Simulation summary

Within PET-OMat-S (machine-learned potential), Ti2CrC2N in I4mm is found to have a VRH shear modulus G of 151.2 GPa, a VRH Young's modulus of 376.9 GPa, a C11 of 448.4 GPa, a C12 of 179.9 GPa, a C13 of 123.8 GPa and a C33 of 476.1 GPa.
Cd5S4Te in I4/m was studied in SevenNet-l3i5 (machine-learned potential), where its VRH shear modulus G equals 26.28 GPa, its VRH Young's modulus equals 69.01 GPa, its C11 equals 97.40 GPa, its C12 equals 44.36 GPa, its C13 equals 42.93 GPa and its C33 equals 98.78 GPa.
As measured, TaC (B1, Fm-3m) has a shear modulus of 220 GPa (300 K). As measured, TaC (Fm-3m) has a Young's modulus of 579 GPa. Within MACE-MPA-0 (machine-learned potential), WC-type TaC in P-6m2 is found to have a VRH shear modulus G of 88.78 GPa, a VRH Young's modulus of 242.5 GPa, a C11 of 473.5 GPa, a C12 of 223.6 GPa, a C13 of 175.4 GPa and a C33 of 623.5 GPa.
rhombohedral Hf2Mo2C3N in No. 160 was studied in PET-MAD-S 1.6 (machine-learned potential), where its VRH shear modulus G equals 127.3 GPa, its VRH Young's modulus equals 328.8 GPa, its C11 equals 440.3 GPa, its C12 equals 180.1 GPa, its C13 equals 185.1 GPa and its C33 equals 391.2 GPa.
Within GFN1-xTB (tight binding), tetragonal GeSi3 in No. 115 is found to have a VRH shear modulus G of 42.58 GPa, a VRH Young's modulus of 108.7 GPa, a C11 of 143.9 GPa, a C12 of 38.54 GPa, a C13 of 60.23 GPa and a C33 of 123.1 GPa.
monoclinic Pt3S2Se4 in No. 12 was studied in PBE+D3(BJ) (remark: doubtful), where its VRH shear modulus G equals 41.57 GPa, its VRH Young's modulus equals 102.5 GPa, its ν_H equals 0.233, its polycrystalline longitudinal elastic wave velocity v_l equals 3.573 km s⁻¹, its transverse sound velocity v_t of the polycrystalline aggregate equals 2.110 km s⁻¹ and its Debye characteristic temperature from elastic data equals 260.5 K.
Within MACE-MPA-0 (machine-learned potential), rhombohedral ScBiAl2O6 in No. 146 is found to have a VRH shear modulus G of 86.04 GPa, a VRH Young's modulus of 216.3 GPa, a C11 of 320.6 GPa, a C12 of 135.0 GPa, a C13 of 66.19 GPa and a C33 of 211.4 GPa.
Within PBE, rhombohedral Pb6SnS7 in No. 148 is found to have a VRH shear modulus G of 30.58 GPa, a VRH Young's modulus of 76.87 GPa, a C11 of 91.47 GPa, a C12 of 27.40 GPa and a C13 of 39.38 GPa.
As measured, MnSi (P213) has a C11 of 320.4 GPa (cubic B20, single crystal, 34 K, resonant ultrasound spectroscopy), a C12 of 85 GPa (B20 cubic, 6.5 K) and a C44 of 126.2 GPa (single crystal, 6.5 K, ultrasonic pulse-echo). Within PET-OMat-S (machine-learned potential), B20 MnSi is found to have a VRH shear modulus G of 127.0 GPa, a VRH Young's modulus of 299.3 GPa, a C11 of 317.9 GPa, a C12 of 73.50 GPa and a C44 of 130.4 GPa.
trigonal Al3PAs2 in No. 156 was studied in PET-OMAD-S (machine-learned potential), where its VRH shear modulus G equals 37.44 GPa, its VRH Young's modulus equals 95.76 GPa, its C11 equals 130.1 GPa, its C12 equals 47.68 GPa, its C13 equals 38.91 GPa and its C33 equals 138.3 GPa.
TiWCo4 in F-43m was studied in MACE-MPA-0 (machine-learned potential), where its VRH shear modulus G equals 80.85 GPa, its VRH Young's modulus equals 214.8 GPa, its C11 equals 299.8 GPa, its C12 equals 162.9 GPa and its C44 equals 90.37 GPa.
rhombohedral CdHgSSe in No. 160 was studied in MACE-MPA-0+D3(BJ) (machine-learned potential), where its VRH shear modulus G equals 10.48 GPa, its VRH Young's modulus equals 29.39 GPa, its C11 equals 69.09 GPa, its C12 equals 41.76 GPa, its C13 equals 38.39 GPa and its C33 equals 73.11 GPa.
tetragonal W2Hf3C5 in No. 119 was studied in PET-MAD-S 1.6 (machine-learned potential), where its VRH shear modulus G equals 67.25 GPa, its VRH Young's modulus equals 180.8 GPa, its C11 equals 299.3 GPa, its C12 equals 129.1 GPa, its C13 equals 151.7 GPa and its C33 equals 273.1 GPa.
Within PET-MAD-S 1.6+D3(BJ) (machine-learned potential), YScInN3 in Pmmm is found to have a VRH shear modulus G of 114.8 GPa, a VRH Young's modulus of 285.2 GPa, a ν_H of 0.242, a polycrystalline longitudinal elastic wave velocity v_l of 7.320 km s⁻¹, a transverse sound velocity v_t of the polycrystalline aggregate of 4.270 km s⁻¹ and a Debye characteristic temperature from elastic data of 603.1 K.
trigonal AuNiSn2 in No. 162 was studied in MACE-MPA-0 (machine-learned potential), where its VRH shear modulus G equals 28.98 GPa, its VRH Young's modulus equals 78.19 GPa, its C11 equals 117.4 GPa, its C12 equals 77.97 GPa, its C13 equals 54.70 GPa and its C33 equals 170.8 GPa.
Experimentally, Sn (body-centred tetragonal, I41/amd) has a Young's modulus of 55 GPa. Experimentally, Sn (tetragonal, I41/amd) has a shear modulus of 20.38 GPa (polycrystal). tetragonal Sn in No. 139 was studied in r2SCAN (remark: doubtful), where its VRH shear modulus G equals 19.97 GPa, its VRH Young's modulus equals 51.22 GPa, its C11 equals 61.10 GPa, its C12 equals 28.67 GPa, its C13 equals 24.02 GPa and its C33 equals 78.84 GPa.
trigonal HfSiC2 in No. 156 was studied in PET-OMat-S (machine-learned potential), where its VRH shear modulus G equals 46.37 GPa, its VRH Young's modulus equals 127.1 GPa, its C11 equals 286.2 GPa, its C12 equals 96.61 GPa, its C13 equals 94.36 GPa and its C33 equals 333.9 GPa.
Hg4S2SeTe in P1 (P1 order with 58% unlike pairs) was studied in PET-OMat-S (machine-learned potential), where its VRH shear modulus G equals 13.61 GPa, its VRH Young's modulus equals 36.84 GPa, its highest phonon frequency at q = 0 for the cell used in the calculation equals 235.2 cm⁻¹, its energy per atom referenced to the Cm-ordered phase with 46% unlike pairs equals -6.858 meV per atom, its ν_H equals 0.353 and its polycrystalline longitudinal elastic wave velocity v_l equals 2.853 km s⁻¹.
Within PET-OMat-S (machine-learned potential), monoclinic MoCrSb4 in No. 10 is found to have a VRH shear modulus G of 34.66 GPa, a VRH Young's modulus of 85.46 GPa, a highest phonon frequency at q = 0 for the cell used in the calculation of 256.9 cm⁻¹, a ν_H of 0.233, a polycrystalline longitudinal elastic wave velocity v_l of 3.639 km s⁻¹ and a transverse sound velocity v_t of the polycrystalline aggregate of 2.147 km s⁻¹.
Within PBE, tetragonal NbTe4 in No. 124 is found to have a VRH shear modulus G of 20.48 GPa, a VRH Young's modulus of 50.96 GPa, a C11 of 73.70 GPa, a C12 of 15.20 GPa, a C13 of 9.92 GPa and a C33 of 81.52 GPa.
Within PET-OMat-S (machine-learned potential), monoclinic Fe2CoNiB4 in No. 6 is found to have a VRH shear modulus G of 130.9 GPa, a VRH Young's modulus of 337.6 GPa, a ν_H of 0.290, a polycrystalline longitudinal elastic wave velocity v_l of 7.850 km s⁻¹, a transverse sound velocity v_t of the polycrystalline aggregate of 4.272 km s⁻¹ and a Debye characteristic temperature from elastic data of 712.7 K.
Within PET-MAD-S 1.6 (machine-learned potential), hexagonal Pd6Ge2Si in No. 174 is found to have a VRH shear modulus G of 36.23 GPa, a VRH Young's modulus of 100.9 GPa, a C11 of 207.5 GPa, a C12 of 143.6 GPa, a C13 of 144.2 GPa and a C33 of 156.7 GPa.
orthorhombic TiSiO4 in No. 65 was studied in rigid-ion Morse (force field), where its VRH shear modulus G equals 128.7 GPa, its VRH Young's modulus equals 332.8 GPa, its ν_H equals 0.293, its polycrystalline longitudinal elastic wave velocity v_l equals 10.31 km s⁻¹, its transverse sound velocity v_t of the polycrystalline aggregate equals 5.580 km s⁻¹ and its Debye characteristic temperature from elastic data equals 879.4 K.
orthorhombic Te2MoO9 in No. 65 was studied in PET-OMAD-S (machine-learned potential), where its VRH shear modulus G equals 89.45 GPa and its VRH Young's modulus equals 218.3 GPa.